We ran r2SCAN+rVV10 on LiIn4P3TeS (space group Imm2) and found that its bulk modulus is 51 GPa.
We ran r2SCAN+U on LaTi7O12 (space group P1) and found that its density is 5.02 g/cm³ and its energy above competing phases is 54 meV/atom.
When tetragonal PaAsTe (space group P4/nmm) is calculated with r2SCAN+D4, the largest atomic moment is 0.76 μB, the magnetisation is 0.00 T, the size of the spin polarisation at Fermi level is 0.00 % and the lead of parallel spins over the best other order is -4.2 meV per magnetic atom.
When orthorhombic YAlC (space group Cmcm) is calculated with vdW-DF-cx, the density is 4.42 g/cm³, the energy above competing phases is -17 meV/atom and the states at Fermi level is 0.14 per eV per atom.
As measured, ZnCN2 (I-42d) has a band gap of 4.32 eV (indirect gap). We ran DD-RSH-CAM with spin-orbit coupling on tetragonal ZnCN2 (space group I-42d) and found that its computed band gap is 6.28 eV.
We ran r2SCAN+rVV10 on tetragonal Cu2WTe4 (space group I-42m) and found that its net moment is 0.00 μB/atom.
We ran Boltzmann equation in r2SCAN on monoclinic Ba4SrCo2N4 (space group P2_1/c) (temperature: 300) and found that its mean width of the phonons, as a share of their frequency, in r2SCAN at 300 K is 6.4 % and its share of the lattice thermal conductivity that is tunnelling between modes in r2SCAN at 300 K is 35 %.
When the (102) surface of ScAsS (space group Pnma) is calculated with r²SCAN, the surface energy is 0.76 J/m2.
In the lab, GeO2 (P42/mnm) shows a thermal conductivity of 52.9 W/(m K) (film, 1100 nm, along c, 300 K, time-domain thermoreflectance). When GeO2 (space group Pmn21) (temperature: 300) is calculated with Boltzmann equation in PET-MAD, on a structure that the potential relaxed and DFT didn't, the mean lattice thermal conductivity at 300 K by the Boltzmann equation in a learned potential is 23.15 W/(m K), the lattice thermal conductivity in its best direction at 300 K by the Boltzmann equation in a learned potential is 35.15 W/(m K), the lattice thermal conductivity in its worst direction at 300 K by the Boltzmann equation in a learned potential is 13.55 W/(m K), the ratio of the best direction's lattice thermal conductivity to the worst's at 300 K by the Boltzmann equation in a learned potential is 2.59, the mean lattice thermal conductivity with one isotope of each element at 300 K by the Boltzmann equation in a learned potential is 24.25 W/(m K) and the mean width of the phonons, as a share of their frequency, at 300 K by the Boltzmann equation in a learned potential is 0.90 %.
We ran DD-r2SCANH with spin-orbit coupling on scheelite-type CaZnF4 and found that its computed band gap is 11.16 eV.
We ran r²SCAN on monoclinic Zn16SnP12 (space group C2/c) and found that its net moment is 0.00 μB/atom.
When tetragonal Ta2BeB2 (space group P4/mbm) is calculated with G₀W₀@r2SCAN, the lifetime of electrons at 2 eV by G0W0 is 6.5 fs, the inelastic mean free path of electrons at 2 eV by G0W0 is 3.7 nm, the inelastic mean free path of electrons at 5 eV by G0W0 is 1.0 nm, the lifetime of holes at 2 eV by G0W0 is 8.8 fs and the inelastic mean free path of holes at 2 eV by G0W0 is 3.6 nm.
When the (310) surface of Ta13Nb2 (space group P42/mnm) is calculated with GGA-PBEsol, the work function is 4.14 eV.
When RhVO4 (space group P43) is calculated with r2SCAN+U, the magnetisation is 0.00 T.
When monoclinic Si15As11 (space group P2/m) is calculated with r²SCAN, the shear modulus is 17 GPa and the Young's modulus is 40 GPa.
We ran r2SCAN+rVV10 on Ra3Sn2O5S2 (space group I4/mmm) and found that its density is 7.81 g/cm³, its energy above competing phases is 55 meV/atom and its cohesive energy is 4.93 eV/atom.